Computed values

| compound | space group | case | method | remark | result | experiment |
|---|---|---|---|---|---|---|
| CaMoO4 (calcium molybdenum oxide) | I4_1/a, no. 88 | (001) surface, 13.8 Å film | r²SCAN | - | conduction band minimum below the vacuum level 3.99 eV | - |
| ordered Zr0.5Ti0.5O2 (001) | P2/c, no. 13 | 5.1 Å film | GGA-PBE | - | theoretical electronic band gap 2.95 eV | bulk Zr0.5Ti0.5O2 (alloy, Pbcn): band gap 3.65 eV (diffuse reflectance at room temperature) |
| Ge2Si | Pm, no. 6 | neutral Si vacancy (site 4 of 4), 24-atom cell | GGA-PBE | doubtful | total spin moment m_s of the cell 0.140 Bohr magnetons; maximum site-projected spin moment 0.009 Bohr magnetons | - |
| Hf2SiGeO8 | Cm, no. 8 | - | MACE-MPA-0+D3(BJ) (machine-learned potential) | - | maximum zone-centre vibrational frequency of the computational cell 1001 1/cm | - |
| Lu2O3 (lutetium oxide) | P-3m1, no. 164 | (0001) surface, 5.6 Å film | GGA-PBE | - | theoretical electronic band gap 3.45 eV | bulk Lu2O3 (cubic, Ia-3): band gap 5.8 eV |
| ordered Mg0.5Zn0.5O | R-3m, no. 166 | neutral Zn vacancy, 52-atom cell | PBEsol+U | doubtful: the moment doesn't fit the electron count, so bands are partly filled on this k-mesh | total spin moment m_s of the cell 1.519 Bohr magnetons; maximum site-projected spin moment 0.083 Bohr magnetons | - |
| Mg-Ag compound MgAg2 | Cmcm, no. 63 | (001) surface, 11.9 Å film | PW91 | doubtful: the k-mesh, or the interpolation on it, may be too coarse | electron work function 4.25 eV | - |
| alpha-MoGe2 (100) | - | 12.6 Å film | MACE-MPA-0 (machine-learned potential) | - | surface energy γ 1.51 J/m2 | - |
| Ti2MoNiSi4 (titanium molybdenum nickel silicide) | Pm, no. 6 | - | GGA-PBEsol | - | a-axis lattice constant 4.772 Å; unit-cell edge length b 3.550 Å; cell parameter along the c axis 6.641 Å; crystal density 5.418 g/cc; average nearest-neighbour interatomic distance 2.373 Å; mean nearest-neighbour (NN) distance of molybdenum for a coordination number of 6 2.522 Å | - |
| Al4HfZrC5 | Cm | Si substituting for Al (site 2 of 4), 1 in 12 | GGA-PBE | - | substitution energy E_sub -1.01 eV | - |
| SnHfGe4Si2O16 | Cm, no. 8 | - | GGA-PBEsol | - | volume 9.7 Å³ per atom | - |
| 6R-TaS2 | R3m, no. 160 | - | GGA-PBEsol | doubtful: it includes the strain energy of another functional's geometry | formation energy from the elements -1.11 eV per atom | TaS2 (phase not stated): formation enthalpy -84.6 kcal/mol (298 K) |
| BiSbSeTe2 | Cm | - | GGA-PBEsol | - | a-axis lattice constant 19.85 Å; unit-cell edge length b 4.244 Å; cell parameter along the c axis 7.348 Å; crystal density 7.194 g/cc; average nearest-neighbour interatomic distance 2.974 Å; cell angle beta (conventional cell) 97.34 ° | - |
| W2MoSi6 (tungsten molybdenum silicide) | C222, no. 21 | (001) surface, 19.8 Å film | vdW-DF-C09 | - | electron work function 4.23 eV | - |
| wurtzite GaAs (11-20) | P6_3mc, no. 186 | 6.1 Å film | PBE+D3(BJ) | - | ionisation energy 5.32 eV | GaAs (F-43m): ionisation energy 5.56 eV |
| Li-Sn compound Li7Sn2 | Cmmm, no. 65 | - | r²SCAN | - | formation energy from the elements -0.41 eV per atom | formation enthalpy -366.3 kJ/mol (powder, 298 K) |
| Zr2Ag | I4/mmm | neutral Zr vacancy, 27-atom cell, Ag-rich | GGA-PBE | - | E_form 2.28 eV | - |
| cubic KBH4 (110) | F-43m, no. 216 | 9.4 Å film | HSE06 | - | theoretical E_g^dir 6.440 eV | - |
| ordered W0.5Mo0.5S2 | Pm, no. 6 | neutral S vacancy (site 2 of 4), 36-atom cell | optB88-vdW | - | theoretical largest spacing between adjacent energy levels near the Fermi level 0.470 eV; theoretical electronic gap between occupied and empty levels 0.470 eV | undoped W0.5Mo0.5S2 (alloy, P63/mmc): band gap 1.4 eV (photoluminescence at ambient conditions) |
| Nb2S5 | C2 | (100) surface, 7.8 Å film | HSE06+D3(BJ) | - | conduction band minimum below the vacuum level 5.13 eV | - |
| V3WC4 (vanadium tungsten carbide) | Pm-3m, no. 221 | - | RPBE | - | DOS within ~0.4 eV of E_F 0.547 states/eV per atom | - |
| MoReS4 (molybdenum rhenium sulfide) | Pm, no. 6 | - | PBE+D3(BJ) | - | mean interlayer distance 6.004 Å | - |
| TaSiAs | P4/nmm | - | r²SCAN | - | volume 16.1 Å³ per atom | volume 16.03 Å³/atom (diffraction) |
| HfGeSi2O8 | Pmmm, no. 47 | - | GGA-PBE | doubtful: the cell and its end members may not have kept one structure | excess enthalpy over a mechanical mixture of Pmmm GeSiO4 and Pmmm HfSiO4 33.07 meV per atom | - |
| SnHfSeS3 | - | isolated sheet | GGA-PBE | - | electron work function 6.25 eV | - |
| ZrSiTe (100) | P4/nmm, no. 129 | 20.4 Å film | GGA-PBEsol | - | surface energy γ 1.57 J/m2 | - |
| ScGe2SbS5 | P3m1, no. 156 | isolated sheet, 1 layer | r²SCAN+rVV10 | doubtful | conduction band minimum below the vacuum level 5.59 eV | - |
| hawleyite (CdS) | - | - | HSE06@PBE | - | theoretical electronic band gap 2.05 eV | band gap 2.4 eV (sphalerite) |
| WIrO4 (tungsten iridium oxide) | I4_1md, no. 109 | neutral antisite Ir on the W sublattice, 24-atom cell, from the pure elements | GGA-PBEsol | doubtful: it includes the strain energy of another functional's geometry | E_form 2.61 eV | - |
| ordered Ge0.5Sn0.5O2 (010) | Cmmm, no. 65 | 9.8 Å film | GGA-PBEsol | - | surface energy γ 1.19 J/m2 | - |
| PtTe (platinum telluride) | R-3m, no. 166 | Sb incorporated on the Pt sublattice, 1 in 14 | PBE+D3(BJ) | - | a-axis lattice constant 4.002 Å; cell parameter along the c axis 19.54 Å; average of the 6 shortest interatomic distances from the doping site 2.841 Å; volume change per atom 1.141 % | - |
| KLi4TaO5 (potassium lithium tantalum oxide) | P-1, no. 2 | - | GGA-PBEsol | - | crystal density 4.579 g/cc; average nearest-neighbour interatomic distance 1.989 Å; a-axis lattice constant 5.783 Å; unit-cell edge length b 5.892 Å; cell parameter along the c axis 8.149 Å; mean nearest-neighbour (NN) distance of tantalum for a coordination number of 5 1.971 Å | - |